Simulation summary

[PET-MAD-S 1.6 (machine-learned potential)] Cu3SbTe4 in No. 31: K0 = 50 GPa
[PET-OMat-S+D3(BJ) (machine-learned potential)] SrCdAsI in No. 166 (remark: without LO-TO splitting): maximum zone-center phonon frequency (no LO-TO splitting) = 177 cm⁻¹
[r2SCAN+rVV10] D03 Fe3Ge, (110) surface plane, slab thickness = 8.0 Å: workfunction = 4.70 eV
[r2SCAN+D4] Ga2PAs in No. 26, neutral point defect V_Ga (site 3 of 4), supercell size: 32 atoms, reference: pure elements (remark: doubtful: it includes the strain energy of another functional's geometry): ΔEf = 3.93 eV
[optB88-vdW] SnGe in No. 194 (remark: doubtful: it includes the strain energy of another functional's geometry): enthalpy of formation = 0.06 eV atom⁻¹
[DFT (r2SCAN)] full-Heusler MnFe2Si, point defect Ru_Fe, 1 out of 16 (remark: doubtful): mean density of states in a window of roughly ±0.4 eV centred on EF = 0.577 states/eV per atom, spin polarisation in the vicinity of the Fermi level = 69.42 %, net μ_spin per cell = 24.09 μ_B, largest single-site spin moment (m_max) = 2.757 μ_B
[DFT-PBEsol] CrMoCN in No. 164, neutral point defect N_i, calculated in a cell of 32 atoms: mean density of states in a window of roughly ±0.4 eV centred on EF = 0.367 states/eV per atom
[TM] MnIrCoAl in No. 216, neutral point defect V_Ir, calculated in a cell of 32 atoms: mean density of states in a window of roughly ±0.4 eV centred on EF = 0.677 states/eV per atom, spin polarisation in the vicinity of the Fermi level = 55.22 %, net μ_spin per cell = 29.57 μ_B, largest single-site spin moment (m_max) = 3.033 μ_B
[DFT (LDA)] Zr2Pd3NiAl2 in No. 156: mean density of states in a window of roughly ±0.4 eV centred on EF = 0.600 states/eV per atom
[mTASK] Pd3AuSn, (001) film, ~9 Å thick, indexed on the ordered crystal's axes: mean density of states in a window of roughly ±0.2 eV centred on EF = 0.411 states/eV per atom
[HISS] LaCuO3 in No. 57, (110) surface plane, slab thickness = 7.6 Å: computed minimum direct band gap = 2.773 eV
[hybrid DFT (HSE06)] Zr8NO2 in P-3m1, (10-10) surface, 17.5 Å film (remark: doubtful: it includes the strain energy of another functional's geometry): surface formation energy = 1.56 J/m2
[hybrid DFT (HSE06)] Ga7PSb6 in No. 1: computed largest gap near EF = 0.725 eV, computed ε(lowest unoccupied) − ε(highest occupied) = 0.725 eV
[MACE-MPA-0 (machine-learned potential)] CoNi2 in C2/c: isotropic shear modulus μ (Hill approximation) = 111.9 GPa, E_Hill = 287.4 GPa, Poisson's ratio (Voigt–Reuss–Hill average) = 0.284, longitudinal sound velocity vl (polycrystalline) = 6.452 km s⁻¹, polycrystalline shear wave velocity = 3.545 km s⁻¹, ΘD (elastic) = 529.7 K
[DFT-PBEsol] Cd3Al2GaAs3Se3 in Cm: enthalpy of formation = -0.46 eV atom⁻¹
[DFT (r2SCAN)] Ti2MoCoIr2Si3 in No. 38: V/N = 13.8 Å³/atom
[HSE06+D3(BJ)] Sb2S3 in No. 2, point defect Br_S (site 1 of 6), 1 out of 24 (remark: doubtful: a missing or small moment may come from starting with too little spin, or none): computed largest gap near EF = 1.432 eV, computed ε(lowest unoccupied) − ε(highest occupied) = 0.000 eV [observed: undoped Sb2S3 (orthorhombic stibnite, Pnma): band gap = 1.7 eV (single crystal, optical absorption)]
[hybrid DFT (HSE06)] CaMg5P4 in P-3m1, neutral P vacancy (next to 7 Mg), 40-atom cell: computed ε(lowest unoccupied) − ε(highest occupied) = 0.000 eV
[HSE06+D3(BJ)] Hf2ZrTaSe8 in No. 6, sheet, number of layers: 2 (remark: doubtful): workfunction = 5.10 eV
[BEEF-vdW] Hf4AuZnN2 in No. 187: computed energy gap = 0.00 eV
[hybrid DFT (HSE06)] BaGe3Te2Se2 in Pm (remark: doubtful: it includes the strain energy of another functional's geometry): energy of mixing ΔE_mix (reference states: BaGe3Se4 and BaGe3Te4, both in space group Pm) = -12.69 meV atom⁻¹
[hybrid DFT (HSE06)] Ge3Si5 in No. 121, neutral point defect Ge_Si (next to 3 Ge and 1 Si), calculated in a cell of 64 atoms: computed largest gap near EF = 1.105 eV, computed ε(lowest unoccupied) − ε(highest occupied) = 1.105 eV
[DFT (LDA)] AgCuZn2 in I-4m2, (100) surface, 3.7 Å film (remark: doubtful: it includes the strain energy of another functional's geometry): surface formation energy = 1.44 J/m2
[DFT (r2SCAN)] Pb3SnSe3Te in No. 38, neutral point defect Te_Se (next to 5 Pb and 1 Sn), calculated in a cell of 32 atoms (remark: doubtful: the cells may differ in a second way, such as a distortion that only some of them made, so their differences needn't come from the stated change): largest host-atom relaxation distance = 0.154 Å
[DFT-PBEsol] Ba6NiCu in No. 163, point defect Co_Ni, 1 out of 4: substitutional energy = 0.83 eV
[DFT (r2SCAN)] Ni5SiSe2 in No. 139, sheet, number of layers: 3: mean density of states in a window of roughly ±0.2 eV centred on EF = 0.542 states/eV per atom
[HSE03] TiPd3Zn2 in P4/mmm, (110) surface, 8.1 Å film: net magnetic moment μ = 0.21 Bohr magnetons per atom
[hybrid DFT (HSE06)] YZrZn2 in No. 123, (110) surface plane, slab thickness = 7.2 Å (remark: doubtful: it includes the strain energy of another functional's geometry): surface formation energy = 1.38 J/m2
[revM11] SrCuW2O8 in P-1, La substituting for Sr, 1 in 4 (remark: doubtful): computed largest gap near EF = 5.806 eV, computed ε(lowest unoccupied) − ε(highest occupied) = 5.806 eV
[optPBE-vdW] CuIn3 in No. 11, (110) surface plane, slab thickness = 3.5 Å: mean density of states in a window of roughly ±0.2 eV centred on EF = 0.473 states/eV per atom
[r2SCAN+rVV10] ZnMoF6 in No. 148, (11-20) surface plane, slab thickness = 7.8 Å: net magnetic moment μ = 0.25 Bohr magnetons per atom
[DFT-PBEsol] Ti5AlSb2 in No. 140, (101) surface plane, slab thickness = 6.9 Å: workfunction = 3.83 eV